First-principles data

[DFT (PBEsol)] VS (I41md), constrained to the NbS lattice: Debye characteristic temperature from elastic data = 509.2 K
[DFT-LDA] TaMnIr2 (Pmmm), external pressure of 8 GPa (remark: not the ground state): net magnetization = 0.00 μB per atom
[r²SCAN+rVV10] Pb2SnS3 (Amm2), ε_[001] = -1%, uniaxial: mean atomic volume = 25.0 Å3/atom
[DFT-LDA] AlSBr (R3m) (remark: doubtful: it includes the strain energy of another functional's geometry): ΔEf = -1.26 eV/atom
[HSE06+D3] AuCl3 (P21/c): cell parameter a = 6.716 Å, unit-cell edge length b = 11.23 Å, unit-cell edge length c = 6.657 Å, crystal density = 4.420 g/cm³, average nearest-neighbor distance = 2.267 Å, angle between the a and c axes of the conventional cell = 114.8 deg [lab value: a = 6.57, b = 11.04, c = 6.44 Å (X-ray cell quoted from Acta Cryst. 11, on the paper's own axes), density = 4.7 g/cm³ (monoclinic, 298 K)]
[rev-vdW-DF2] FeBi2 (I4/mcm), parallel (FM) spin order: net magnetization = 0.77 μB per atom
[PBEsol+DMFT] WTiTa2O8 (Cm), constrained to the WTiV2O8 lattice: max. long-lived d moment (PM state) = 0.031 Bohr magnetons, largest unscreened (instantaneous) d-shell local moment = 1.192 Bohr magnetons, quasiparticle mass enhancement = 1.011
[DFT (PBEsol)] CuAuSn8 (C222), -0.8% (010) biaxial strain: mean atomic volume = 23.9 Å3/atom
[DFT (PBEsol)] Pb3SeTe2 (Cmmm), external pressure of 6 GPa: electronic density of states near the Fermi level (within about 0.2 eV) = 0.544 states/eV per atom
[PET-OMat-S (machine-learned potential)] Co2ZnGa (I4/mmm): ΔEf = -0.07 eV/atom
[DFT (PBEsol)] SrLa2HfO6 (R-3): C13 = 39.97 GPa, C33 = 143.2 GPa, C44 = 43.59 GPa, Poisson's ratio νH in the Hill approximation = 0.275, polycrystalline P-wave velocity = 4.988 km s⁻¹, polycrystalline shear wave velocity = 2.779 km s⁻¹
[SevenNet-0 (machine-learned potential)] KLi2IrH6 (P-3m1): lowest optical phonon frequency at Γ (imaginary shown as negative) = -151.3 cm-1
[DFT (PBEsol)] Ba4Cu2S5O (C2/m): mean Ba-site bond distance (CN = 7) = 3.084 Å
[DFT (PBEsol)] LaGa2 (P6/mmm), -3.6% (11-20) biaxial strain: mean atomic volume = 22.0 Å3/atom [lab value: unstrained LaGa2 (P6/mmm): volume = 23.71 Å³/atom (diffraction)]
[PET-OMat-S (machine-learned potential)] Sc2TiIn (P4/mmm), constrained to the Sc2ZrIn lattice: incompressibility = 54 GPa
[DFT (PBEsol)] TaCr2Co5 (Cmmm): incompressibility = 269 GPa
[HSE06 hybrid DFT] ScRhPb (Pnma): electronic density of states near the Fermi level (within about 0.4 eV) = 0.298 states/eV per atom
[r2SCAN meta-GGA] Ca3V2O7 (I4/mmm): mean atomic volume = 11.3 Å3/atom
[DFT (PBEsol)] SmAgGe (Cmc21): ΔEf = -0.55 eV/atom
[r2SCAN meta-GGA] In2Al2NAs3 (Amm2), +2.25% [100]/[001] shear strain: E(ε) − E(0) = 1.423 meV/atom, τ = 0.944 GPa
[SOGGA] PtAg3 (P63/mmc), started as Cmcm: lowest optical phonon frequency at Γ (imaginary shown as negative) = -39.57 cm-1
[rev-vdW-DF2] InAlS2 (I-42d): ΔEf = -0.88 eV/atom
[r2SCAN meta-GGA] Ca8Ni3Pt (Pm), -1.6% uniaxial strain along [001]: cell parameter a = 5.990 Å, unit-cell edge length b = 4.060 Å, unit-cell edge length c = 14.34 Å, crystal density = 3.295 g/cm³, average nearest-neighbor distance = 2.744 Å, shortest Ni–X distance (X in the first shell) = 2.352 Å
[r2SCAN meta-GGA] Co3PtAl2 (Cm): net magnetization = 0.78 μB per atom
[TM] L12 Fe3Ge, (001) plane strained biaxially by +3%, remaining dimensions unchanged: theoretical band-gap energy = 0.00 eV
[DFT (PBEsol)] Mn2Co4SiGe (P4/mmm): electronic density of states near the Fermi level (within about 0.2 eV) = 0.309 states/eV per atom, spin polarization near the Fermi level = 98.35 %, arithmetic mean of the Voigt and Reuss shear moduli = 109.9 GPa, Young's modulus E in the Hill approximation = 285.3 GPa, C11 = 410.1 GPa, C12 = 106.6 GPa
[r²SCAN+D3(BJ)] Al2InGaSe2S2 (Cm), Cm ordering, 67% unlike pairs: relative energy taking the Cm atomic ordering with 0% unlike-species pairs as zero = -7.877 meV/atom
[TPSS] ZrSnS4 (P-4m2) (remark: doubtful: it includes the strain energy of another functional's geometry): ΔEf = -0.99 eV/atom
[r2SCAN meta-GGA] Au2GaPb2 (Cmc21), -2.25% uniaxial strain along [100]: first-shell Ga bond distance (max.) = 3.430 Å, mean transverse strain ε_trans = 1.121 %
[PET-OMat-S (machine-learned potential)] ZrMoN2 (P-6): mean atomic volume = 11.8 Å3/atom
[MS0] Fr2CuCl5 (P4/mmm), +1.5% (001) biaxial strain (remark: doubtful: the k-mesh, or the interpolation on it, may be too coarse): largest local spin magnetic moment μ_spin = 0.608 Bohr magnetons
[r²SCAN-L] NbZrSe2Te2 (Cm) (remark: doubtful: it includes the strain energy of another functional's geometry): ΔEf = -0.94 eV/atom